Mo-Nb-W-Ag compound Mo3NbW2Ag2 in Pmm2, under 3 GPa pressure; r2SCAN+D3(BJ); volume: 16.0 Å³ per atom
potassium iron oxide K6Fe2O5 in Cm, uniaxial strain ∥ [001]: -0.8%; SevenNet-l3i5 (machine-learned potential); volume: 21.1 Å³ per atom
nickel boride Ni2B in I4/mcm; PBEsol; volume: 8.5 Å³ per atom [experiment: volume 8.82 Å³/atom (diffraction)]
Al2 As5 B1 Ga2 in R3m, uniaxial strain ∥ [0001]: -2.4%; r²SCAN; volume: 20.8 Å³ per atom
BeAs2 in C2/c, at 12 GPa; r²SCAN; volume: 16.8 Å³ per atom
pseudobrookite-type MgTi2O5, -0.8% (010) biaxial strain; r²SCAN; volume: 11.3 Å³ per atom [experiment: unstrained MgTi2O5 (Cmcm): volume 11.37 Å³/atom (diffraction)]
Hf-Pd-Al compound HfPd5Al4 in P4/mmm; vdW-DF3-opt2; volume: 14.9 Å³ per atom
W2Re2S5Te3 in P3m1, -2% biaxial strain in the (0001) plane; r2SCAN+D3(BJ); volume: 19.4 Å³ per atom